WC gives HfO8Zr3 [Amm2] (at a pressure of 15 GPa) a computed lowest direct band-gap energy E_dir of 4.145 eV.
PBEsol gives BaHg2Si2Se7 [Pc] (+1% biaxial strain in the (001) plane) a computed lowest direct band-gap energy E_dir of 1.045 eV.
HSE06@PBE gives a sheet of Bi4Se3Te3 a computed lowest direct band-gap energy E_dir of 1.751 eV.
PBE gives BSbO4 [I41/amd] a computed lowest direct band-gap energy E_dir of 1.693 eV.
HSE06 gives AlBi2LaO6 [Pmn21] a computed lowest direct band-gap energy E_dir of 3.184 eV.
PBE+D3 predicts that monoclinic InSe (remark: doubtful: it relaxed to a cell whose proportions differ from the given one's by over 8%) has a computed lowest direct band-gap energy E_dir of 1.219 eV. Measurements on InSe (rhombohedral, R3m) find a smallest direct gap of 1.35 eV.
HSE06@PBE gives Bi2Ga2Al2O9 [Pbam] a computed lowest direct band-gap energy E_dir of 3.934 eV.
PBE0@PBE gives O4SiZr [P2/c] a computed lowest direct band-gap energy E_dir of 6.596 eV.
PW91 gives a sheet of BrNZr a computed lowest direct band-gap energy E_dir of 2.048 eV.
HSE06@PBE gives a sheet of Mo2S3Se (uniaxially strained by +0.75% along a shortest lattice vector) a computed lowest direct band-gap energy E_dir of 2.110 eV.
PBEsol gives AlGa2In3P6 [P31m] (-2% isotropic strain within the (0001) plane) a computed lowest direct band-gap energy E_dir of 1.039 eV.
HSE06@PBE gives B2GaP3 [Cmc21] ((100) biaxial strain, ε∥ = +2.4%, ε⊥ = 0) a computed lowest direct band-gap energy E_dir of 1.444 eV.
HSE06@PBE predicts that Zn4SeTe3 [I-42m] has a computed lowest direct band-gap energy E_dir of 2.011 eV.
B3LYP gives Pb2SnCd2Te5 [R3m] a computed lowest direct band-gap energy E_dir of 1.376 eV.
GLLB-SC predicts that beta-quartz O2Si (-1.2% isotropic strain within the (0001) plane) has a computed lowest direct band-gap energy E_dir of 9.719 eV. In the lab, unstrained O2Si (P42/mnm) shows an optical gap of 8.75 eV (single crystal, 290 K, optical absorption threshold).
r2SCAN gives O6SiTe2 [P21/c] a computed lowest direct band-gap energy E_dir of 4.178 eV.